Computed values

formula  space group  case  theory  remark  result  measured
hexagonal CaPd4Ga6  P-6m2, no. 187  Al_Ga (11-fold site), x_Al = 8.33%  r2SCAN  -  density of states within about 0.4 eV of the Fermi level 0.328 states/eV per atom  -
tetragonal MgLa2Ni3Sb4  P-4m2, no. 115  v_Sb^0 (site 1 of 3), 30-atom simulation cell  r2SCAN  -  density of states within about 0.4 eV of the Fermi level 0.395 states/eV per atom  -
La6SnBi  P4/mmm  neutral Sn-on-Bi antisite, 32-atom cell  r2SCAN  -  density of states within about 0.4 eV of the Fermi level 1.183 states/eV per atom  -
monoclinic YAlI  C2/m, no. 12  -  rev-vdW-DF2  -  density of states within about 0.4 eV of the Fermi level 0.351 states/eV per atom  -
SrAuP  P-6m2  -  PBEsol  -  density of states within about 0.4 eV of the Fermi level 0.207 states/eV per atom  -
tetragonal Ca2Ni3P4  P-4m2, no. 115  Ni_P^0 (5-fold site), 36-atom simulation cell  HSE06  -  density of states within about 0.4 eV of the Fermi level 0.362 states/eV per atom  -
orthorhombic TiWCoNi  Pmmm, no. 47  -  r2SCAN  -  density of states within about 0.4 eV of the Fermi level 0.963 states/eV per atom  -
orthorhombic Hf4NbMoC6  Amm2, no. 38  -  r2SCAN+SOC  -  density of states within about 0.4 eV of the Fermi level 0.412 states/eV per atom  -
Sc3ZrGe2C2  P3m1  Mg substituting for Sc (site 1 of 3), 1 in 12  HSEsol  -  density of states within about 0.4 eV of the Fermi level 0.231 states/eV per atom  -
orthorhombic Si3C  Cmcm, no. 63  v_C^0, 32-atom simulation cell  GFN1-xTB (tight binding)  -  density of states within about 0.4 eV of the Fermi level 0.159 states/eV per atom  -
SnSTe  I41md  neutral Te-on-Sn antisite, 24-atom cell  LAK  -  density of states within about 0.4 eV of the Fermi level 0.228 states/eV per atom  -
tetragonal La2PdCu3Ge4  P-4m2, no. 115  Cu_La^0, 30-atom simulation cell  r2SCAN+SOC  -  density of states within about 0.4 eV of the Fermi level 0.426 states/eV per atom  -
triclinic Cu3Nb2O8  P-1, no. 2  -  PBEsol  not the ground state; doubtful: the moment doesn't fit the electron count, so bands are partly filled on this k-mesh  density of states within about 0.4 eV of the Fermi level 0.295 states/eV per atom; spin polarisation near the Fermi level -8.53 %; largest spin moment on one atom 0.541 μB  ordered moment = 0.89 μB (for Cu, the larger of two copper sites' moments, at 1.6 K, by neutron diffraction, on a powder)
monoclinic Mo2SnSe6  Cm, no. 8  -  r2SCAN+rVV10  -  density of states within about 0.4 eV of the Fermi level 0.280 states/eV per atom  -
YLu2Sc3Pd6  Immm  -  vdW-DF-cx  -  density of states within about 0.4 eV of the Fermi level 0.672 states/eV per atom  -
triclinic Ti2Sn3Se10  P-1, no. 2  Sb_Sn (site 2 of 2), 1 out of 6  LDA  -  density of states within about 0.4 eV of the Fermi level 0.399 states/eV per atom  -
Mn6CoPt  P4/mmm  -  r2SCAN  doubtful: the cells may be in different spin or electronic states, so their differences needn't come from the stated change  density of states within about 0.4 eV of the Fermi level 1.265 states/eV per atom; spin polarisation near the Fermi level 19.34 %; largest spin moment on one atom 3.020 μB  -
orthorhombic Zr2MoSi6  C222, no. 21  v_Si^0 (next to 3 Mo, 5 Si and 2 Zr), 36-atom simulation cell  HSE06  -  density of states within about 0.4 eV of the Fermi level 0.270 states/eV per atom  -
tetragonal Ca2AgAl7  P-4m2, no. 115  Cd_Ag, 1 out of 4  r2SCAN+SOC  -  density of states within about 0.4 eV of the Fermi level 0.227 states/eV per atom  -
La2Ni3AuAs4  P-4m2  neutral Ni-on-Au antisite, 40-atom cell  HISS  -  density of states within about 0.4 eV of the Fermi level 0.291 states/eV per atom  -
Zr6PdIn  Pm-3  neutral Zr-on-In antisite, 32-atom cell  PBEsol  -  density of states within about 0.4 eV of the Fermi level 1.130 states/eV per atom  -
orthorhombic NiB  Cmcm, no. 63  -  optB88-vdW  -  density of states within about 0.4 eV of the Fermi level 0.317 states/eV per atom  -
V3Ag2SbS6  P31m  -  HSEsol  -  density of states within about 0.4 eV of the Fermi level 0.398 states/eV per atom  -
tetragonal Ba4Mg5La  P4/mmm, no. 123  Ba_La^0, 40-atom simulation cell  r2SCAN  -  density of states within about 0.4 eV of the Fermi level 0.946 states/eV per atom  -